Calculations on hexagonal In₃PtPd₂Ti₃ (P-62m) with r2SCAN yield a unit-cell parameter a of 7.633 angstrom, a lattice constant c of 3.136 angstrom, a calculated density of 9.402 g/cm3 and a mean nearest-neighbor separation of 2.764 angstrom. Calculations on trigonal Cr₆N (P-31m) with PBEsol yield an average DOS within approximately ±0.2 eV of the Fermi level of 1.136 states/eV per atom. With HSE06, we obtain for orthorhombic AlAsO₄ (C222₁) a calculated lowest direct band-gap energy E_dir of 6.197 eV and an orientationally averaged effective hole mass (harmonic average) of 2.546 m₀. Calculations on trigonal VSe₂ (P-3m1) (spins alternating (10-11) planes) with rev-vdW-DF2 yield an average DOS within approximately ±0.4 eV of the Fermi level of 0.688 states/eV per atom, a maximum local spin moment of 0.000 Bohr magnetons and an energy difference E − E_FM (reference initialized as FM) of 2.71 meV per V atom. Calculations on 3R-WS₂ (+3% shear strain between [1-100] and [11-20]) with LDA yield an orientationally averaged effective hole mass (harmonic average) of 0.730 m₀, an E(ε) − E(0) of 4.894 meV/atom and a σ_shear of 3.086 GPa. As measured, WS2 (single layer, P63/mmc) has a hole mass of 0.39 m_e (monolayer, film, 300 K, parabolic fit of ARPES bands). With PBEsol, we obtain for cubic ZnCd₂Sc (Fm-3m) a calculated density of 7.439 g/cm3, a mean nearest-neighbor separation of 2.896 angstrom, a unit-cell parameter a of 6.689 angstrom and a mean Cd-site bond distance (CN = 8) of 2.896 angstrom. With PBEsol, we obtain for orthorhombic AlAg₂Ba (Cmcm) an average DOS within approximately ±0.2 eV of the Fermi level of 0.646 states/eV per atom. With BEEF-vdW, we obtain for tetragonal Ag₈Ni (I4/mmm) an average DOS within approximately ±0.2 eV of the Fermi level of 0.347 states/eV per atom. Calculations on trigonal BiMgKCl₆ (P312) (at 3 GPa) with rSCAN yield an average volume per atom of 26.3 Å³/atom. With r2SCAN, we obtain for Rb2GeBr3Cl2I (P1) (remark: doubtful: it includes the strain energy of another functional's geometry) a configurational energy relative to the ordered Cm structure containing 60% unlike pairs of -1.175 meV/atom. With MACE-MPA-0 (machine-learned potential), we obtain for monoclinic WLaO₄ (C2/c) an average volume per atom of 14.1 Å³/atom. With HSE06, we obtain for hexagonal CuZr₂As₂ (P6₃/mmc) an average DOS within approximately ±0.2 eV of the Fermi level of 0.369 states/eV per atom, a G_VRH of 59.04 GPa, an E_VRH of 154.0 GPa, a c11 of 214.1 GPa, a c12 of 107.9 GPa and a c13 of 100.4 GPa.